Simulation summary

Compound & Symmetry & measured & Functional & Result \\
\hline
wurtzite-derived N$_{3}$PZn$_{2}$ & - & band gap = 3.8 eV (powder, 295 K, diffuse reflectance) & HSE06 hybrid DFT & computed band gap 4.17 eV \\
orthorhombic cadmium diphosphide & - & CdP2 (tetragonal): electronic permittivity = 7.7 (single crystal, along c, 300 K, infrared reflectivity oscillator fit) & r2SCAN meta-GGA & r2SCAN-calculated ε$_{inf}$ 8.75 \\
Zr3Mn4Si4 & Immm & - & r2SCAN meta-GGA & site magnetic moment (max.) 2.97 μ_B; volume magnetization μ$_{0M}$ 0.00 T; absolute value of the spin polarization at E$_{F}$ 0.00 %; E(lowest non-FM order) − E(FM) -67 meV per magnetic atom \\
lutetium nickel carbide LuNiC$_{2}$ & Amm2 & - & r2SCAN meta-GGA & crystallographic density D$_{x}$ 9.37 g/cm3; decomposition energy (negative if stable) -43 meV per atom; cohesive energy 6.47 eV per atom; DOS(E$_{F}$) 0.22 per eV per atom \\
CrO$_{5}$P & P4/n & - & HSE06+D3 & computed band gap 3.58 eV \\
titanium tin carbide MAX phase & - & - & r2SCAN meta-GGA & volume per atom 14.9 Å³ per atom \\
BaMn2O4 & P21/m & - & G0W0@HSE06 & minimum direct quasiparticle gap within a single spin channel (G_0W_0, HSE06 starting point) 3.75 eV; exchange splitting of the conduction band minimum from G0W0 on top of HSE06 0.00 eV; bandgap from single-shot GW on top of HSE06 3.74 eV; VBM spin splitting (G0W0, HSE06 starting point) 0.00 eV \\
paramontroseite vanadium dioxide & - & - & r2SCAN+DMFT at 600 K & proportion of states on the magnetic ions at that gap's poorer edge 0.00 % \\
wurtzite mercury sulfide & - & HgS (α (cinnabar, hexagonal), P3121): band gap = 2.0 eV & r2SCAN+rVV10 & computed band gap 0.00 eV \\
SrCoRuO5 & P21/c & - & r2SCAN meta-GGA & bulk elastic modulus 117 GPa \\
Ga$_{2}$Se$_{3}$ (gallium(III) selenide) & R$\bar{3}$c & Ga2Se3 (phase not stated): cohesive energy = 3.37 eV per atom (heats of formation) & r2SCAN meta-GGA & crystallographic density D$_{x}$ 5.80 g/cm3; decomposition energy (negative if stable) 218 meV per atom; cohesive energy 3.14 eV per atom; DOS(E$_{F}$) 0.01 per eV per atom \\
half-Heusler MnPtSn & - & volume = 20.48 Å³/atom (diffraction) & r2SCAN meta-GGA & volume per atom 19.9 Å³ per atom \\
calcium molybdenum sulfide CaMo$_{6}$S$_{8}$ & R$\bar{3}$ & - & r2SCAN meta-GGA & volume per atom 18.7 Å³ per atom \\
Fe3Co3Si2 & R3m & - & r2SCAN meta-GGA & G-modulus 126 GPa; E 321 GPa \\
MgGeP$_{2}$ (magnesium germanium phosphide) & I$\bar{4}$2d & - & r2SCAN+rVV10 & E$_{f}$ -0.39 eV per atom \\
Fe$_{4}$GeP$_{3}$Sr$_{2}$ & Amm2 & - & r2SCAN meta-GGA & first-step sulfur uptake by weight of starting material 2.8 % \\